## Rb2CuVS4 [#70]
r2SCAN results
unit cell dimension a: 5.424 Å
lattice parameter b: 13.43 Å
cell length c: 23.60 Å
experiment: a = 5.448, b = 13.31, c = 23.431 Å (X-ray diffraction, on the paper's own axes)